{"formula": "CoCu2Ni", "sg": "Cmmm", "xc": "PBE", "density of states N(E) averaged over approximately EF ± 0.2 eV [states/eV per atom]": 1.242, "mean Fermi velocity ⟨vF⟩ [10⁵ m/s]": 2.363, "spin polarization near the Fermi level [%]": -66.67, "highest spin magnetic moment among all atomic sites [μB]": 1.655, "direction-averaged Drude plasma frequency [eV]": 5.849, "orientationally averaged ρλ figure of merit [10⁻¹⁶ Ω m²]": 6.548}
{"formula": "MoSnS4", "case": "sheet", "xc": "PBE", "density of states N(E) averaged over approximately EF ± 0.2 eV [states/eV per atom]": 0.376}
{"formula": "Ba₂BiNbO₆ (barium bismuth niobium oxide)", "sg": "P4/mmm, tetragonal", "case": "under 2.5 GPa", "xc": "PBEsol", "density of states N(E) averaged over approximately EF ± 0.2 eV [states/eV per atom]": 0.136}
{"formula": "VO2", "sg": "P42/mnm", "case": "on the lattice of NbO2", "xc": "PBE", "density of states N(E) averaged over approximately EF ± 0.2 eV [states/eV per atom]": 0.647, "spin polarization near the Fermi level [%]": 99.98, "highest spin magnetic moment among all atomic sites [μB]": 1.155}
{"formula": "TiMoSi₄ (titanium molybdenum silicide)", "sg": "F222, orthorhombic", "case": "+4.5% strain along the [001] axis, no transverse cell relaxation", "xc": "PBE", "density of states N(E) averaged over approximately EF ± 0.2 eV [states/eV per atom]": 0.389, "uniaxial stress (tension positive) [GPa]": 13.90}
{"formula": "BiTaSe₄ (bismuth tantalum selenide)", "case": "2D form, +0.5% in-plane uniaxial strain perpendicular to the shortest lattice vector", "xc": "PBEsol", "density of states N(E) averaged over approximately EF ± 0.2 eV [states/eV per atom]": 0.289, "E_strain [meV per atom]": 0.103, "uniaxial stress (tension positive) [N/m]": 0.291}
{"formula": "CoAg", "sg": "P3m1", "case": "no spin", "xc": "rSCAN", "density of states N(E) averaged over approximately EF ± 0.2 eV [states/eV per atom]": 1.679, "mean Fermi velocity ⟨vF⟩ [10⁵ m/s]": 1.837}
{"formula": "NiAg2Al3", "sg": "P4/mmm", "case": "+0.75% biaxial strain in the (001) plane", "xc": "PBE", "density of states N(E) averaged over approximately EF ± 0.2 eV [states/eV per atom]": 0.274, "E_strain [meV per atom]": 0.158, "half-trace of the in-plane stress tensor (compression negative) [GPa]": 0.336}
{"formula": "MgFeGe", "sg": "P-62m", "xc": "PBEsol", "density of states N(E) averaged over approximately EF ± 0.2 eV [states/eV per atom]": 0.773, "spin polarization near the Fermi level [%]": -48.10, "highest spin magnetic moment among all atomic sites [μB]": 1.896}
{"formula": "intermetallic Ru₃Co", "sg": "Imm2, orthorhombic", "case": "uniaxially strained by +3% along [010]", "xc": "PBEsol", "density of states N(E) averaged over approximately EF ± 0.2 eV [states/eV per atom]": 1.149, "mean Fermi velocity ⟨vF⟩ [10⁵ m/s]": 3.726, "highest spin magnetic moment among all atomic sites [μB]": 0.011, "E_strain [meV per atom]": 18.34, "uniaxial stress (tension positive) [GPa]": 14.52}
{"formula": "InGaNAs", "sg": "R3m", "xc": "PBE", "density of states N(E) averaged over approximately EF ± 0.2 eV [states/eV per atom]": 0.107}
{"formula": "BeSiN2", "sg": "P-6m2", "xc": "PBE", "density of states N(E) averaged over approximately EF ± 0.2 eV [states/eV per atom]": 0.098}
{"formula": "NdZnSbO", "sg": "P4/nmm", "xc": "LDA", "density of states N(E) averaged over approximately EF ± 0.2 eV [states/eV per atom]": 2.646, "spin polarization near the Fermi level [%]": 95.79, "highest spin magnetic moment among all atomic sites [μB]": 2.954}
{"formula": "trigonal BaSi₂", "sg": "P-3m1, trigonal", "xc": "LDA", "density of states N(E) averaged over approximately EF ± 0.2 eV [states/eV per atom]": 0.342, "mean Fermi velocity ⟨vF⟩ [10⁵ m/s]": 5.813}
{"formula": "intermetallic GdGa", "sg": "Cmcm, orthorhombic", "xc": "PBEsol", "density of states N(E) averaged over approximately EF ± 0.2 eV [states/eV per atom]": 0.837, "mean Fermi velocity ⟨vF⟩ [10⁵ m/s]": 2.895, "spin polarization near the Fermi level [%]": -3.11, "highest spin magnetic moment among all atomic sites [μB]": 6.924, "observed": "ordered moment 6.7 μB (for Gd, 3.6 K, neutron powder diffraction)"}
{"formula": "TiW", "sg": "Cmmm", "case": "+1.2% uniaxial strain along [001]", "xc": "r2SCAN", "density of states N(E) averaged over approximately EF ± 0.2 eV [states/eV per atom]": 1.335, "mean Fermi velocity ⟨vF⟩ [10⁵ m/s]": 4.039}
{"formula": "ordered W₀.₅Mo₀.₅NF", "sg": "P-6m2, hexagonal", "xc": "PBE+D3(BJ)", "density of states N(E) averaged over approximately EF ± 0.2 eV [states/eV per atom]": 1.248}
{"formula": "Sr₂MnN₂F₂", "sg": "I4/mmm, tetragonal", "case": "under 10 GPa", "xc": "PBE", "density of states N(E) averaged over approximately EF ± 0.2 eV [states/eV per atom]": 0.336, "spin polarization near the Fermi level [%]": 15.45, "highest spin magnetic moment among all atomic sites [μB]": 1.602}
{"formula": "KCo2Se2", "sg": "I4/mmm", "case": "at 1.5 GPa", "xc": "PBEsol", "density of states N(E) averaged over approximately EF ± 0.2 eV [states/eV per atom]": 0.782, "spin polarization near the Fermi level [%]": 33.55, "highest spin magnetic moment among all atomic sites [μB]": 0.889, "observed": "KCo2Se2 (I4/mmm) at ambient pressure: ordered moment 0.6 μB (for Co, powder neutron diffraction)"}
{"formula": "Sc₂PI₃", "sg": "P4/mmm, tetragonal", "xc": "BLYP", "density of states N(E) averaged over approximately EF ± 0.2 eV [states/eV per atom]": 0.538, "Hill-averaged shear modulus GH [GPa]": 24.62, "polycrystalline Young's modulus (Hill) [GPa]": 61.85, "stiffness matrix element C11 [GPa]": 85.72, "stiffness matrix element C12 [GPa]": 25.57, "stiffness matrix element C13 [GPa]": 11.42}
{"formula": "C15 ZrFe₂", "case": "uniaxially strained by -1.5% along [110]", "xc": "optB88-vdW", "density of states N(E) averaged over approximately EF ± 0.2 eV [states/eV per atom]": 1.054, "spin polarization near the Fermi level [%]": -18.38, "highest spin magnetic moment among all atomic sites [μB]": 1.632, "observed": "unstrained ZrFe2 (MgCu2 type, Fd-3m): ordered moment 1.56 μB (for Fe)"}
{"formula": "AgCuNiSn", "sg": "Pmm2", "case": "-3% uniaxial strain along [001]", "xc": "PBE", "density of states N(E) averaged over approximately EF ± 0.2 eV [states/eV per atom]": 0.445, "E_strain [meV per atom]": 3.776, "uniaxial stress (tension positive) [GPa]": -2.537}
{"formula": "Pb₂ZnTe₃ (lead zinc telluride)", "sg": "I4/mmm, tetragonal", "case": "under 2 GPa", "xc": "TPSS", "remark": "doubtful", "density of states N(E) averaged over approximately EF ± 0.2 eV [states/eV per atom]": 0.075}
{"formula": "TiPtSTe3", "case": "sheet, -0.75% biaxial strain in its plane", "xc": "PBE", "density of states N(E) averaged over approximately EF ± 0.2 eV [states/eV per atom]": 0.263}